Calculated properties

compound & symmetry & system & theory & remark & result & experiment \\
\hline
HfZr$_{2}$Pt & P4/mmm & - & DFT (r2SCAN) & - & electron occupation of the 5d subshell per hafnium atom 3.1; Hf 5d-band center vs. E$_{F}$ (occupied states) -1.30 eV; electron occupation of the 4d subshell per zirconium atom 3.1; Zr 4d-band center vs. E$_{F}$ (occupied states) -1.99 eV; electron occupation of the 5d subshell per platinum atom 8.9; Pt 5d-band center vs. E$_{F}$ (occupied states) -4.05 eV & - \\
KAgCdS$_{2}$ & P2/c & - & hybrid DFT (HSE06) & - & calculated smallest direct band-gap energy E$_{g}$,dir 3.42 eV; calculated electronic band gap E$_{g}$ with SOC included 2.97 eV & KAgCdS2 (alloy, P-3m1): band gap 1.92 eV (diffuse reflectance) \\
ZnMnSnF$_{6}$ & P$\bar{3}$1c & - & r2SCAN+U shifted to the HSE06 gap & - & photon energy at which the direct absorption coefficient reaches 1 μm⁻¹ 4.83 eV; calculated absorption threshold measured from the band-gap energy 0.72 eV; photon energy at which the direct absorption coefficient reaches 10 μm⁻¹ 5.13 eV; coefficient of direct absorption for 589 nm light 0.00 per μm; ideal solar cell efficiency for a 0.5 μm thick absorber with direct absorption only 0.0 % & - \\
Tb$_{4}$Rh$_{7}$Sb$_{6}$ & Im$\bar{3}$m & 121Sb Mössbauer parameters & DFT (r2SCAN) & - & Sb isomer shift relative to InSb 1.58 mm/s; eQV_zz(Sb) -4.32 mm/s; antimony electric field gradient (V$_{zz}$) 9.86 ×10²¹ V/m²; η$_{Q}$(Sb) 0.00 & - \\
LuP3O9 & Cc & - & DFT (r2SCAN) & - & energy above the hull (EAH) 11 meV/atom; atomization energy per atom 5.79 eV/atom; mass density 3.69 g cm⁻³ & - \\
C$_{14}$H$_{13}$ClN$_{2}$PdS & P$\bar{1}$ & - & r2SCAN+rVV10 & - & electron occupation of the 2p subshell per nitrogen atom 3.2; centroid of the occupied N 2p PDOS (E$_{VBM}$ = 0) -5.22 eV; electron occupation of the 1s subshell per hydrogen atom 0.7; centroid of the occupied H 1s PDOS (E$_{VBM}$ = 0) -5.73 eV; electron occupation of the 4d subshell per palladium atom 8.8; centroid of the occupied Pd 4d PDOS (E$_{VBM}$ = 0) -1.90 eV & - \\
Ga$_{2}$SbTe$_{4}$ & P4/nnc & - & r2SCAN+rVV10 & - & antimony electric field gradient (V$_{zz}$) -21.5 ×10²¹ V/m²; η$_{Q}$(Sb) 0.00; magnitude of e²qQ/h at the Sb site 283 MHz; highest-frequency Sb NQR line 84.9 MHz; tellurium electric field gradient (V$_{zz}$) -18.5 ×10²¹ V/m²; η$_{Q}$(Te) 0.46 & - \\
Tl$_{2}$CaNiF$_{6}$ & Fm$\bar{3}$m & - & r2SCAN+U & - & average volume per atom 15.4 Å³ per atom & - \\
Th$_{6}$TcIn$_{2}$ & P$\bar{6}$2m & - & DFT (r2SCAN) & - & intensity reflection coefficient at 450 nm 63 %; intensity reflection coefficient at 550 nm 67 %; intensity reflection coefficient at 633 nm 69 %; intensity reflection coefficient at 650 nm 70 % & - \\
Sr2AmRuO6 & P21/c & - & DFT (r2SCAN) & - & ρλ product along the least favorable axis 994 ×10⁻¹⁶ Ω m²; transport spin polarization P$_{t}$ 100 % & - \\
YAu2In2 & Pmmn & - & DFT (r2SCAN) & - & real dielectric function ε$_{1}$(633 nm) -7.3; imaginary part of the relative permittivity at 633 nm 29 & - \\
ZnCoAs$_{2}$O$_{7}$ & P2$_{1}$/c & - & r2SCAN+U shifted to the HSE06 gap & - & refractive index n for 589 nm light polarised at 44° to the c axis 1.83; RI at 589 nm (vibration direction 20° from a) 1.87; b-axis refractive index at 589 nm 1.88 & - \\
Ba$_{2}$MgSe$_{3}$ & Pnma & - & r2SCAN+rVV10 & - & energy separation ΔE to the next valence band 0.00 eV & - \\
K$_{3}$Li$_{2}$AlF$_{9}$ & P$\bar{3}$m1 & - & DFT (r2SCAN) & - & μ_0M_s 0.065 T; spin polarization at the Fermi level -100 % & - \\
Ti$_{5}$MnIr$_{6}$ & P2/m & - & DFT (r2SCAN) & - & electronic density of states at the Fermi level N(E$_{F}$) 0.65 per eV per atom & - \\
Ti$_{6}$Ru$_{5}$Rh & Immm & - & DFT (r2SCAN) & - & minimum Ti–Ru interatomic distance 2.64 Å; minimum Ti–Rh interatomic distance 2.67 Å & - \\
Pa2SnS6 & C2/c & - & r2SCAN+rVV10 shifted to the HSE06 gap & - & refractive index (589 nm, nearly ⊥ bc plane) 3.04; b-axis refractive index at 589 nm 3.17; refractive index n for 589 nm light polarised at 8° to the c axis 3.30 & - \\
BaI2·2H2O & C2/c & - & DFT (r2SCAN) & - & electron occupation of the 5p subshell per barium atom 6.0; centroid of the occupied Ba 5p PDOS (E$_{VBM}$ = 0) -12.13 eV; electron occupation of the 2p subshell per oxygen atom 5.0; centroid of the occupied O 2p PDOS (E$_{VBM}$ = 0) -5.46 eV; electron occupation of the 1s subshell per hydrogen atom 0.4; centroid of the occupied H 1s PDOS (E$_{VBM}$ = 0) -8.09 eV & - \\
YCo & R-3m & - & r2SCAN+rVV10 & - & net magnetization 0.00 μB per atom & YCo (amorphous): saturation moment per atom 0.3 μB (film, 4.2 K) \\
BaCeO2Cl & P4mm & - & r2SCAN+U & - & local magnetic moment on Ce 0.92 μB & - \\
Na$_{3}$Ba$_{7}$Pd$_{2}$ & Cmmm & - & DFT (r2SCAN) & - & ρλ product along the least favorable axis 53.0 ×10⁻¹⁶ Ω m² & - \\
CaYNiO$_{4}$ & I4mm & - & r2SCAN+U & - & net magnetization 0.14 μB per atom & - \\
Rb4Pa3US12 & Im-3m, no. 229 & - & r2SCAN+rVV10 & - & average volume per atom 28.5 Å³ per atom & - \\
Na$_{6}$CaCl$_{8}$ & Fm$\bar{3}$m & - & DFT (r2SCAN) & - & Bader partial charge averaged over Na sites 0.89 e; Bader partial charge averaged over Ca sites 1.58 e; Bader partial charge averaged over Cl sites -0.86 e & - \\
ordered BeTe$_{0.6}$Se$_{0.4}$ & I$\bar{4}$m2 & - & r2SCAN shifted to the HSE06 gap & - & refractive index n (λ → ∞) 2.53; electronic contribution to the dielectric constant 6.39; 589 nm refractive index 2.65; birefringence Δn at long wavelengths 0.010; birefringence (λ = 589 nm) 0.014; photon energy at which the direct absorption coefficient reaches 1 μm⁻¹ 3.94 eV & - \\
TlMg(SO$_{4}$)$_{2}$ & R$\bar{3}$ & - & DFT (r2SCAN) & - & average volume per atom 12.1 Å³ per atom & - \\
Rb$_{2}$U$_{2}$Se$_{5}$ & Cmce & - & r2SCAN+rVV10 & - & E$_{form}$ -1.57 eV/atom & - \\
Lu$_{4}$Ru$_{7}$Ge$_{6}$ & Im$\bar{3}$m & - & DFT (r2SCAN) & metallic, and in good metals electrons carry most of the heat & bulk-to-shear modulus ratio 1.91; longitudinal sound velocity 5.06 km s⁻¹; shear wave velocity 2.81 km s⁻¹; Debye sound velocity v$_{D}$ 3.13 km s⁻¹; characteristic Debye temperature Θ 366 K; κ$_{ph}$,min 0.92 W/mK & - \\
PtInGe & C2/m & - & DFT (r2SCAN) & - & interband contribution to ε$_{2}$ at 3 eV 18; interband contribution to ε$_{2}$ at 5 eV 8.0 & - \\
Mg2Pd4AuBi & R-3m & - & DFT (r2SCAN) & - & C$_{abs}$/V of a small sphere in water (400–700 nm) 23 μm²/μm³; C$_{abs}$/V of a small sphere in water (700–1350 nm) 6.0 μm²/μm³ & - \\
Y$_{4}$Sb$_{2}$AsTe & P2/m & - & r2SCAN+rVV10 & - & bulk modulus B 71 GPa & - \\
Fr3MnH6 & Fm-3m, no. 225 & - & DFT (r2SCAN) & - & Bader partial charge averaged over Fr sites 0.76 e; Bader partial charge averaged over Mn sites 1.20 e; Bader partial charge averaged over H sites -0.58 e & - \\